{"compound": "tetragonal Ta4SiSb2", "space_group": "I4/mcm, tetragonal", "method": "r2SCAN meta-GGA", "interband ε2 (3 eV)": 15, "interband ε2 (5 eV)": 13}
{"compound": "Zr6ZnAs2", "space_group": "P-62m", "method": "r2SCAN meta-GGA", "colour CIELAB (L*)": 78, "colour CIELAB (a*)": 2, "colour CIELAB (b*)": 7, "colour CIELAB (C*)": 7}
{"compound": "tetragonal Ba4Se3Cl", "space_group": "I4/mmm, tetragonal", "method": "r2SCAN+rVV10", "interband ε2 (3 eV)": 0.09, "interband ε2 (5 eV)": 3.1}
{"compound": "tetragonal Ni9VSi2", "space_group": "P4/mmm, tetragonal", "method": "r2SCAN meta-GGA", "width of hyperbolic range [eV]": 0.00, "mean interband ε2 from 800 to 2500 nm": 58}
{"compound": "molybdenite (molybdenum disulfide)", "space_group": "P63/mmc, hexagonal", "method": "r2SCAN+rVV10 shifted to the HSE06 gap", "refractive index at 589 nm (across c)": 5.16, "refractive index at 589 nm (along c)": 3.11, "lab value": "refractive index 4.07 (layered, uniaxial, at 1550 nm, in the basal plane, spectroscopic ellipsometry), refractive index 4.7 (hexagonal, at 589 nm, single value for anisotropic crystal)"}
{"compound": "rhombohedral GaAuS2", "space_group": "R-3m, rhombohedral", "method": "r2SCAN meta-GGA", "bulk over shear modulus": 3.30, "longitudinal sound speed [km/s]": 4.11, "transverse sound speed [km/s]": 1.91, "mean sound speed [km/s]": 2.15, "Debye temperature [K]": 235, "minimum lattice thermal conductivity [W/(m K)]": 0.60}
{"compound": "tetragonal Pd14NbSc", "space_group": "P4/mmm, tetragonal", "method": "r2SCAN meta-GGA", "resistivity times mean free path along worst axis [×10⁻¹⁶ Ω m²]": 14.6}
{"compound": "orthorhombic NaIO2F2", "space_group": "Cmcm, orthorhombic", "method": "HSE06 hybrid DFT", "calculated least direct gap [eV]": 6.15, "calculated band gap with spin-orbit coupling [eV]": 5.94, "calculated least direct gap with spin-orbit coupling [eV]": 6.06}
{"compound": "orthorhombic Bi2Mg2La", "space_group": "Cmcm, orthorhombic", "method": "r2SCAN+rVV10", "formation energy [eV per atom]": -0.61}
{"compound": "cubic ZnIr2Ti", "space_group": "Fm-3m, cubic", "method": "r2SCAN meta-GGA", "mean Bader charge (Ti) [e]": 1.62, "mean Bader charge (Ir) [e]": -1.07, "mean Bader charge (Zn) [e]": 0.52}
{"compound": "MnGe6Se8", "space_group": "R-3", "method": "r2SCAN+rVV10", "electron effective mass [electron masses]": 1.40}
{"compound": "orthorhombic Ti2CaN3", "space_group": "Immm, orthorhombic", "method": "r2SCAN meta-GGA", "resistivity times mean free path along worst axis [×10⁻¹⁶ Ω m²]": 29.5}